We ran HSE06 on Cl incorporated on the S sublattice (site 1 of 2) in BaS3Sr2 [No. 71] (substituted fraction x = 1/15) and found that its calculated width of the largest electronic gap close to EF is 3.295 eV and its calculated energy gap between occupied and unoccupied states is 0.000 eV. When Al2Ga3N6Sc [No. 115] is calculated with DSH, the calculated width of the largest electronic gap close to EF is 4.203 eV and the calculated energy gap between occupied and unoccupied states is 4.203 eV. We ran TASK on Cd incorporated on the Hg sublattice (site 2 of 2) in Hg2MgS4Zn [No. 156] (x_Cd = 25%) and found that its calculated width of the largest electronic gap close to EF is 1.671 eV and its calculated energy gap between occupied and unoccupied states is 1.671 eV. When Al3Ga5SSe7 [No. 156] is calculated with rVV10, the calculated width of the largest electronic gap close to EF is 0.479 eV and the calculated energy gap between occupied and unoccupied states is 0.479 eV. We ran DSH on a neutral O-site vacancy (4-fold site) in CaFeGaO4 [No. 63] (28-site supercell) (remark: doubtful) and found that its calculated width of the largest electronic gap close to EF is 2.446 eV. When AlGaSb2 [No. 115] is calculated with r²SCAN, the calculated width of the largest electronic gap close to EF is 0.978 eV and the calculated energy gap between occupied and unoccupied states is 0.978 eV. When K incorporated on the Cs sublattice in Cl2Cs2F4Pt [No. 139] (substituted fraction x = 1/8) is calculated with LDA, the calculated width of the largest electronic gap close to EF is 1.766 eV and the calculated energy gap between occupied and unoccupied states is 1.766 eV. We ran r²SCAN+D3(BJ) on HfI4 [No. 13] and found that its calculated width of the largest electronic gap close to EF is 2.423 eV and its calculated energy gap between occupied and unoccupied states is 2.423 eV. When O8Si2TiZr [No. 8] is calculated with PBEsol, the calculated width of the largest electronic gap close to EF is 3.170 eV and the calculated energy gap between occupied and unoccupied states is 3.170 eV. We ran HSE06 on CaP2SrZn [No. 36] and found that its calculated width of the largest electronic gap close to EF is 1.556 eV and its calculated energy gap between occupied and unoccupied states is 1.556 eV. When a neutral Se-site vacancy (next to 3 Cd and 1 Mg) in Cd4MgS3Se2 [No. 1] (30-site supercell) is calculated with r²SCAN0, the calculated width of the largest electronic gap close to EF is 3.063 eV and the calculated energy gap between occupied and unoccupied states is 3.063 eV. When Sn incorporated on the Al sublattice (site 7 of 7) in Al7As5Sb2 [No. 160] (substituted fraction x = 1/21) is calculated with mTASK (remark: doubtful), the calculated width of the largest electronic gap close to EF is 0.684 eV. When a neutral Cd-site vacancy (site 3 of 4) in Cd4SeTe4Zn [No. 8] (30-site supercell) is calculated with LDA, the calculated width of the largest electronic gap close to EF is 0.563 eV and the calculated energy gap between occupied and unoccupied states is 0.000 eV. We ran DD-r²SCANH on Ag incorporated on the Cu sublattice in CuC4NH3I [No. 2] (substituted fraction x = 1/4) and found that its calculated width of the largest electronic gap close to EF is 2.527 eV and its calculated energy gap between occupied and unoccupied states is 2.527 eV. In the lab, undoped CuC4NH3I (P-1) shows a band gap of 2.28 eV (powder, diffuse reflectance). We ran LDA on As incorporated on the N sublattice (site 2 of 2) in CaN2Si [No. 33] (substituted fraction x = 1/16) and found that its calculated width of the largest electronic gap close to EF is 2.599 eV and its calculated energy gap between occupied and unoccupied states is 2.599 eV. In experiments on undoped CaN2Si (orthorhombic, Pbca), the optical gap is 4.16 eV (approximate value, diffuse reflection spectrum). We ran B1WC on HfS8TiZr2 [No. 156] and found that its calculated width of the largest electronic gap close to EF is 1.270 eV and its calculated energy gap between occupied and unoccupied states is 1.270 eV. When a sheet of ScBr3 is calculated with HSE06, the calculated width of the largest electronic gap close to EF is 4.463 eV and the calculated energy gap between occupied and unoccupied states is 4.463 eV. We ran HSE06 on a neutral O-site vacancy (site 2 of 8) in CdGeO4Zn [No. 8] (28-site supercell) and found that its calculated width of the largest electronic gap close to EF is 2.474 eV and its calculated energy gap between occupied and unoccupied states is 2.474 eV. We ran PBEsol on a neutral Pb interstitial in O6PbSc2Zr [No. 146] (30-site supercell) and found that its calculated width of the largest electronic gap close to EF is 0.784 eV and its calculated energy gap between occupied and unoccupied states is 0.326 eV. We ran HSE06 on Pb incorporated on the Si sublattice in wurtzite-stannite Cu2MgS4Si (substituted fraction x = 1/4) and found that its calculated width of the largest electronic gap close to EF is 1.615 eV and its calculated energy gap between occupied and unoccupied states is 1.615 eV. Experiment gives undoped Cu2MgS4Si (Pmn21) a band gap of 3.2 eV (powder, UV/Vis/NIR diffuse reflectance). When F incorporated on the O sublattice (next to 1 Mg, 2 Sn and 1 Zn) in MgO8Sn2Zn3 [No. 12] (substituted fraction x = 1/16) is calculated with HSE06, the calculated width of the largest electronic gap close to EF is 2.456 eV and the calculated energy gap between occupied and unoccupied states is 0.000 eV. When a neutral Ga vacancy (site 2 of 2) in Zn3Ga2Ge3N8 [P-4] (32-atom cell) is calculated with HSE06, the calculated width of the largest electronic gap close to EF is 1.175 eV, the calculated energy gap between occupied and unoccupied states is 0.086 eV, the total spin magnetic moment of the cell is 3 μB and the maximum local spin moment is 0.499 μB. When Hg incorporated on the Sb sublattice in tetradymite-type Sb2SeTe2 (substituted fraction x = 1/14) is calculated with HSE06+D3(BJ) (remark: doubtful: the k-mesh, or the interpolation on it, may be too coarse), the calculated width of the largest electronic gap close to EF is 0.491 eV. In the lab, undoped Sb2SeTe2 (R-3m) shows a band gap of 0.34 eV (296 K, optical transmission). When I substituting for Se (site 2 of 3) in Y3CuSiSe7 [P63] (1 in 14) is calculated with r²SCAN, the calculated width of the largest electronic gap close to EF is 1.841 eV and the calculated energy gap between occupied and unoccupied states is 0.000 eV.